First-principles data

CoAlO3 in R-3 was studied in r2SCAN+U, where its volume equals 8.5 Å³ per atom.
Within DFT-r2SCAN, NaTa3N4 in P6_3/mmc is found to have a volume of 11.2 Å³ per atom.
Within DFT-r2SCAN, Ti4Au6N3 in P4/mmm is found to have a volume of 14.5 Å³ per atom.
Within r2SCAN+rVV10, CaZrS3 in C2/m is found to have a volume of 24.0 Å³ per atom.
Within DFT-r2SCAN, NiZn3 in I4/mmm is found to have a volume of 12.6 Å³ per atom.
Within r2SCAN+rVV10, Cu2ZnS3 in P6_3/mmc is found to have a volume of 17.4 Å³ per atom.
IrSiTe in Pbca was studied in r2SCAN+rVV10, where its volume equals 19.0 Å³ per atom.
Within DFT-r2SCAN, Ta8SeS in C2/m is found to have a volume of 18.1 Å³ per atom.
Within DFT-HSE06, Bi3Al5O12 in Ia-3d is found to have a volume of 11.5 Å³ per atom.
Within DFT-r2SCAN, Sc3TaFe8 in P-4m2 is found to have a volume of 14.2 Å³ per atom.
Ti3Ga in I4/mmm was studied in DFT-r2SCAN, where its volume equals 16.4 Å³ per atom. In experiments on Ti3Ga (P63/mmc), the volume is 16.54 Å³/atom (diffraction).
Ti4Ge2N3 in R-3m was studied in DFT-r2SCAN, where its volume equals 11.9 Å³ per atom.
LuCu4Ag in F-43m was studied in DFT (LDA), where its volume equals 13.6 Å³ per atom.
Within DFT-r2SCAN, Pd5Hg2Sb in P4/mmm is found to have a volume of 16.9 Å³ per atom.
Within r2SCAN+rVV10, LiAsO3 in Pnna is found to have a volume of 8.9 Å³ per atom. In experiments on LiAsO3 (R-3), the volume is 9.48 Å³/atom (diffraction).
CaSnF6 in R-3 was studied in rev-vdW-DF2, where its volume equals 16.1 Å³ per atom.
Zr12Au4C9Bi6 in P31m was studied in DFT-r2SCAN, where its volume equals 18.7 Å³ per atom.
Within DFT-r2SCAN, Ti3Si in Pm-3m is found to have a volume of 15.5 Å³ per atom.
Within DFT-r2SCAN, Tl2ReO6 in P4_2/mnm is found to have a volume of 13.4 Å³ per atom.
BaHgTe2 in I4/mcm was studied in r2SCAN+rVV10, where its volume equals 38.3 Å³ per atom.
PbCu15ZnGa8Al7Te32 in P-4 was studied in HSEsol, where its volume equals 27.3 Å³ per atom.
Ca4Ta6O19 in I23 was studied in DFT-r2SCAN, where its volume equals 13.7 Å³ per atom.
LiGdHg30Se8S24 in Cm was studied in r2SCAN+rVV10, where its volume equals 26.0 Å³ per atom.
Within r2SCAN+U+rVV10, Ca4HfO6 in R-3c (nonmagnetic calculation) is found to have a volume of 13.5 Å³ per atom.
Within DFT (LDA), Sr2Pt5B2 in P4/mmm is found to have a volume of 17.0 Å³ per atom.
Within r2SCAN+U, Mn2Sc3AlO8 in P2_1/m is found to have a volume of 10.6 Å³ per atom.
NaY2OF5 in P3m1 was studied in DFT-r2SCAN, where its volume equals 13.5 Å³ per atom.
Within DFT-r2SCAN, LiNiGe in P6_3/mmc is found to have a volume of 12.5 Å³ per atom.
HgBeTe2 in I-42d was studied in r2SCAN+rVV10, where its volume equals 27.7 Å³ per atom.
Ti4GeSi3 in P2_1/m was studied in DFT-r2SCAN, where its volume equals 15.0 Å³ per atom.
Ga3Al4SbAs6 in R3 was studied in DFT-HSE06, where its volume equals 23.7 Å³ per atom.
Within DFT-HSE06, SiB2O5 in C2 is found to have a volume of 14.6 Å³ per atom.